Simulation summary

Calculations on benitoite-type BaTiSi3O9 with r2SCAN meta-GGA yield an electronic permittivity of 3.13, an ionic permittivity of 7.33, a refractive index of 1.77, a birefringence of 0.047, a reflectance below the gap of 0.077 and an electronic polarisability of 18.6 Å³ per formula unit. In experiments on it, the refractive index is 1.78 (benitoite, at 589 nm, mean of highest and lowest indices) and the size of the birefringence is 0.047 (benitoite, single crystal, at 589 nm).
With r2SCAN meta-GGA, we obtain for RuP2O7 in P-1 a rms displacement along one axis at 0 K (Ru) of 0.031 Å, a rms displacement along one axis at 0 K (P) of 0.039 Å and a rms displacement along one axis at 0 K (O) of 0.057 Å.
With r²SCAN+rVV10, we obtain for CsBeCrSe3 in Cmcm a rms displacement along one axis at 298 K (Cs) of 0.135 Å, a rms displacement along one axis at 298 K (Be) of 0.107 Å, a rms displacement along one axis at 298 K (Cr) of 0.087 Å and a rms displacement along one axis at 298 K (Se) of 0.092 Å.
With HSE06+SOC, we obtain for holes in Sr2GeS4 in P2_1/m a Seebeck coefficient at 600 K (doping 1e+18 per cm³) of 636 μV/K, a Seebeck coefficient at 600 K (doping 1e+19 per cm³) of 438 μV/K, a Seebeck coefficient at 600 K (doping 1e+20 per cm³) of 245 μV/K and a Seebeck coefficient at 600 K (doping 1e+21 per cm³) of 77 μV/K.
With r²SCAN+rVV10 and r²SCAN, we obtain for SrAl2Te4 in I422 a largest shear thickness coupling k2 of 0.1 %, a largest clamped film e31f of 0.08 C/m² and a largest harvesting figure of 0.07 GPa.
With HSE06+SOC, we obtain for holes in Ca2Zr7O16 in R-3 a Seebeck coefficient at 300 K (doping 1e+18 per cm³) of 662 μV/K, a Seebeck coefficient at 300 K (doping 1e+19 per cm³) of 464 μV/K, a Seebeck coefficient at 300 K (doping 1e+20 per cm³) of 267 μV/K and a Seebeck coefficient at 300 K (doping 1e+21 per cm³) of 79 μV/K.
With r2SCAN meta-GGA, we obtain for AlNbO4 in Pbcn (at 300 K) a lattice thermal conductivity of 6.1 W/(m K), an isotopically pure lattice thermal conductivity of 6.1 W/(m K), a lattice thermal conductivity in 100 nm grains of 5.0 W/(m K), a lattice thermal diffusivity of 2.1 mm²/s, an isochoric heat capacity of 2.90 MJ/(m³ K) and a heat capacity weighted anharmonic linewidth percent of frequency of 2.1. In the lab, AlNbO4 (C2/m) shows a thermal conductivity of 2 W/(m K) (polycrystal, 90.6% dense, 298 K, laser flash with DSC heat capacity).
With HSE06+SOC, we obtain for holes in Ca6TiO8 in Fm-3m a Seebeck coefficient at 900 K (doping 1e+18 per cm³) of 858 μV/K, a Seebeck coefficient at 900 K (doping 1e+19 per cm³) of 659 μV/K, a Seebeck coefficient at 900 K (doping 1e+20 per cm³) of 461 μV/K and a Seebeck coefficient at 900 K (doping 1e+21 per cm³) of 265 μV/K.
Calculations on Y3NiAlS7 in P6_3 with r²SCAN and HSE06 (remark: signs depend on the cell's orientation) yield a piezoelectric strain coefficient (d14) of 0.3 pC/N, a piezoelectric strain coefficient (d15) of 2.5 pC/N, a piezoelectric strain coefficient (d31) of 2.6 pC/N and a piezoelectric strain coefficient (d33) of -9.7 pC/N.
With r²SCAN+rVV10, we obtain for AgCd2GaSe2S2 in Cm a vibrational free energy (50 K) of 27 meV/atom, a vibrational free energy (100 K) of 20 meV/atom, a vibrational free energy (200 K) of -5 meV/atom, a vibrational free energy (298 K) of -41 meV/atom, a vibrational free energy (600 K) of -195 meV/atom and a vibrational free energy (1000 K) of -459 meV/atom.
Calculations on BaTiGe2O7 in C2 (T = 300 K) with r2SCAN meta-GGA yield a lattice thermal conductivity within one 100 nm grain (a) of 2.9 W/(m K), a lattice thermal conductivity within one 100 nm grain (b) of 2.0 W/(m K) and a lattice thermal conductivity within one 100 nm grain (c) of 3.3 W/(m K).
Calculations on SnGe7 in P-43m with r2SCAN meta-GGA yield a mean phonon frequency of 178 cm-1, a Debye temperature of the mean phonon frequency of 342 K, a widest phonon gap of 0 cm-1, a zero point energy of 33.1 meV/atom and an isochoric specific heat at 298 K of 0.296 J/(g K).